First-principles data

Calculations on a sheet of MnS$_2$O$_6$F$_2$ [P$\bar{3}$] (3 layers thick) with HSE06+D3(BJ) yield an electron effective mass of 0.58 m_0.

With HSE06, we obtain for the Mn$_3$Ga (10$\bar{1}$0) surface [P6$_3$/mmc] (8.8 Å thick) (remark: not the ground state; doubtful: it includes the strain energy of another functional's geometry) a surface formation energy of 0.81 J m⁻².

Calculations on the Cs$_2$NiH$_4$ (100) surface [I4/mmm] (15.2 Å thick) with MACE-MPA-0 (machine-learned potential) yield a surface formation energy of 0.26 J m⁻².

With HSE06, we obtain for KCuSe [P6$_3$/mmc] an average volume per atom of 24.7 Å3/atom. As measured, it has a volume of 24.06 Å³/atom (diffraction).

Calculations on the (10-10) surface of Zr2Ni4InGa [P-3m1] (10.8 Å film) with HSE06 yield a work function φ of 3.74 eV.

Calculations on the ThPtAl (10$\bar{1}$0) surface [P$\bar{6}$2m] (12.5 Å thick) with r2SCAN yield a nearest-neighbor distance averaged over all atoms of 2.769 Å, a z$_{max}$ − z$_{min}$ of the slab's atomic positions of 11.35 Å and a separation of the closest pair of atoms of 2.599 Å.

With GFN1-xTB (tight binding), we obtain for TaW$_3$S$_4$Se$_4$ [Pmm2] a near-Fermi-level density of states (DOS, window half-width ≈ 0.4 eV) of 0.361 states/eV per atom.

Calculations on the RhAg$_2$F$_8$ (100) surface [C2/m] (14.5 Å thick) with PBEsol yield a total magnetic moment per atom of 0.15 μB/atom.

With r2SCAN, we obtain for P substituting for Te in Hf6NiTe2 [P31m] (1 in 6) a unit cell dimension a of 7.559 Å, a unit-cell edge length c of 3.636 Å, a ⟨d⟩ from the doped site to its 9 NNs of 2.829 Å and a volume change per atom of -2.002 %.

Calculations on VMo$_4$ [C2/m] with PBEsol (remark: without LO-TO splitting) yield a highest Γ-point phonon frequency of 267 cm^-1.

With mBEEF, we obtain for the SrPtPdO$_6$ (11$\bar{2}$0) surface [P312] (10.4 Å thick) a work function φ of 6.75 eV.

Calculations on Bi substituting for Mg in MgCdTe2 [Pmc21] (1 in 8) with WC yield a total spin moment per cell of 1 μ_B and a maximum site-projected spin moment of 0.580 μ_B.